First-principles data

YScAgCu (No. 99), (110) slab, 4.8 Å thick by r2SCAN => surface energy 1.15 J/m2
Cu15In4 (No. 123) by HSE12s => density of states within about 0.4 eV of the Fermi level 0.247 states/eV per atom
Ca2RuH6 (No. 225), (111) slab, 16.4 Å thick by MACE-MPA-0 (machine-learned potential) => surface energy 0.58 J/m2
Ta2Nb2Ru (No. 139), (101) slab, 9.4 Å thick by PBEsol => density of states within about 0.2 eV of the Fermi level 0.735 states/eV per atom
MnNiSe4 (No. 12) by rev-vdW-DF2 => density of states within about 0.4 eV of the Fermi level 0.546 states/eV per atom, spin polarisation near the Fermi level -17.54 %, largest spin moment on one atom 2.640 μB
ordered Hf0.125Zr0.25Ti0.625N (No. 160), carbon dopant on a nitrogen site (C_N) (site 3 of 8), 4.17% C-doped by r2SCAN => density of states within about 0.4 eV of the Fermi level 0.378 states/eV per atom
Sc6AlN7 (R-3), neutral Sc vacancy, 28-atom cell, from the pure elements by MACE-MPA-0 (machine-learned potential) => formation energy 7.87 eV
Sr2PdAu5Ga2 (No. 99) by MACE-MPA-0 (machine-learned potential) => highest zone-centre vibration of the computed cell 212.7 cm⁻¹
Sc2PdAg (No. 225) by AM05 => lowest optical phonon at the zone centre (negative if imaginary) 85.13 cm⁻¹
FrRb2Au3Bi2 (No. 166), germanium dopant on a bismuth site (Ge_Bi), 1-in-8 replacement by r2SCAN => lattice constant a 6.639 Å, lattice constant c 22.45 Å, mean distance from the doped site to its 3 nearest neighbours 2.461 Å, change in volume per atom -1.183 %
Rh2CuSi (No. 225) by r2SCAN => lattice constant a 5.839 Å
SrAu2Ge2 (No. 129), (110) slab, 4.4 Å thick by HSE12s => work function 3.30 eV
lanthanum fluoride sulfide (No. 187) by HSE06 => calculated band gap 2.55 eV; vs expt.: LaSF (P4/nmm): band gap 2.71 eV (powder, diffuse reflectance)
HfRh4Zn2Ga (No. 123) by vdW-DF2 => density of states within about 0.4 eV of the Fermi level 0.245 states/eV per atom
MgZrPdCu (No. 216), (110) slab, 13.6 Å thick by r2SCAN => mean distance to the nearest neighbour 2.707 Å, distance between the film's outermost nuclei 11.50 Å, shortest distance between two atoms 2.629 Å
KTl (P63/mmc) by PBEsol+D3 => calculated gap between filled and empty levels 0.000 eV
AlTeBr (No. 2) by HSE06+D3(BJ) => calculated band gap 2.68 eV
WMo8 (I4/mmm), neutral W-on-Mo antisite (next to 8 Mo), 27-atom cell by r2SCAN => density of states within about 0.4 eV of the Fermi level 0.575 states/eV per atom
InAsS4 (I-4), Ge substituting for As, 1 in 5 by MS0 => net spin moment of the cell 0.997 μB, largest spin moment on one atom 0.111 μB
Ti3CrCuTe8 (No. 160) by HSE06 => formation energy -0.69 eV/atom
Pt4AuSn (P21/m), Al substituting for Pt (next to 1 Au, 10 Pt and 1 Sn), 1 in 16 by PBEsol => substitution energy -1.97 eV
NiAg7Al8 (No. 221) by HSE06 => formation energy -0.02 eV/atom
NbW2Mo3 (No. 65) by r²SCAN+rVV10 => density of states within about 0.4 eV of the Fermi level 0.444 states/eV per atom
BaCu2Si (No. 194) by optB88-vdW (remark: doubtful: it includes the strain energy of another functional's geometry) => formation energy -0.24 eV/atom
Co2NiB (I-4), (110) surface, 11.8 Å film by HISS (remark: doubtful: it includes the strain energy of another functional's geometry) => surface energy 1.96 J/m2
V2AlN (No. 166), neutral interstitial nitrogen (N_i), relative to the pure elements, supercell of 28 atoms by vdW-DF2 (remark: doubtful: it includes the strain energy of another functional's geometry) => formation energy -1.18 eV
Zr6FeAl2 (No. 189), neutral iron-on-zirconium antisite (Fe_Zr) (13-fold site), 27-site supercell by PBEsol => density of states within about 0.4 eV of the Fermi level 1.076 states/eV per atom, spin polarisation near the Fermi level -4.53 %, net spin moment of the cell 2.51 μB, largest spin moment on one atom 2.566 μB
CsCaMnCl6 (C2), neutral Cs interstitial, 27-atom cell by HISS => calculated widest gap near the Fermi level 2.535 eV, calculated gap between filled and empty levels 1.744 eV, net spin moment of the cell 13 μB, largest spin moment on one atom 4.650 μB
Sc6GeSe2S3 (C2/m), neutral Sc interstitial, 36-atom cell, from the pure elements by r²SCAN+SOC (remark: doubtful: it includes the strain energy of another functional's geometry) => formation energy 4.64 eV
Sr3Lu4O9 (No. 146), neutral lutetium monovacancy (V_Lu) (site 4 of 4), 32-site supercell by WC => net spin moment of the cell 3 μB, largest spin moment on one atom 0.443 μB
VRh2Ga (No. 139), (100) slab, 7.8 Å thick by HISS => density of states within about 0.2 eV of the Fermi level 0.330 states/eV per atom, spin polarisation near the Fermi level -10.22 %, largest spin moment on one atom 2.335 μB
rocksalt neptunium arsenide, (001) slab, 14.3 Å thick by PET-OMat-S (machine-learned potential) => surface energy 0.77 J/m2